First-principles data

PBEsol run on Rb2SrCd2S4 (space group C2/m), +2% biaxial strain in the (001) plane, other dimensions held finished: theoretical electronic band gap = 1.61 eV
HSE06 run on MgZrN2 (space group R-3m), -1% biaxial strain in the (0001) plane finished: theoretical electronic band gap = 1.93 eV
LAK run on α′-Ag3In, +0.5% uniaxial strain along [111] finished: theoretical electronic band gap = 0.00 eV
HISS run on CaCu4As2 (space group R-3m), +6.75% shear strain between [0001] and [1-100] finished: theoretical electronic band gap = 0.00 eV
LDA+SOC run on TiNiIrSn (space group I-4m2) finished: theoretical electronic band gap = 0.00 eV
PBEsol0 run on Mg3NSb (space group Pm-3m) finished: theoretical electronic band gap = 2.05 eV; vs lab value: Mg3NSb (Pm-3m): smallest direct gap = 1.3 eV (film, 295 K, optical absorption onset)
HSE06 run on Cs4H4TeS3 (space group Cm), on the lattice of Rb4H4TeS3 finished: theoretical electronic band gap = 2.08 eV
HSE06 run on SiGe3O8 (space group P1) finished: theoretical electronic band gap = 6.04 eV
MS0 run on HfNb2Al (space group P4/mmm), on the lattice of TaNb2Al finished: theoretical electronic band gap = 0.00 eV
r2SCAN run on NaDyS2 (space group R-3m) finished: theoretical electronic band gap = 0.00 eV
HSE06+D3 run on 2H-WS2 finished: theoretical electronic band gap = 1.67 eV; vs lab value: band gap = 1.4 eV (layered van der Waals crystal, 300 K, ionic liquid-gated ambipolar transistor transfer curves)
r2SCAN run on Ba2PdH4 (space group I4/mmm) finished: theoretical electronic band gap = 1.76 eV
HSE06 run on HfSiCSn (space group P3m1) finished: theoretical electronic band gap = 0.00 eV
rev-vdW-DF2 run on CoMo3 (space group C2/m) finished: theoretical electronic band gap = 0.00 eV
DD-PBE0 run on LaFBrI (space group R3m) finished: theoretical electronic band gap = 4.91 eV
LDA+U run on Mg2CdZnO4 (space group R-3m), +2% uniaxial strain along [0001] finished: theoretical electronic band gap = 1.84 eV
HSE06 run on SrSeO4 (space group I4_1/a), -0.75% biaxial strain in the (001) plane finished: theoretical electronic band gap = 5.89 eV
HSE06 run on AgPbSeF (space group P4/nmm) finished: theoretical electronic band gap = 2.01 eV
TPSSh run on MgTiRhAl (space group F-43m), on the lattice of MgTiRhGa finished: theoretical electronic band gap = 1.17 eV
LDA run on WMnNiAl (space group F-43m) finished: theoretical electronic band gap = 0.00 eV
HSE06 run on V6NiPt (space group Pm-3) finished: theoretical electronic band gap = 0.00 eV
B3LYP+SOC run on Ba2LaNbO6 (space group R-3) finished: theoretical electronic band gap = 5.05 eV
HSE12 run on Pt2Si (space group I4/mmm) finished: theoretical electronic band gap = 0.00 eV
optB88-vdW run on BaCdBiBr (space group R-3m) finished: theoretical electronic band gap = 0.00 eV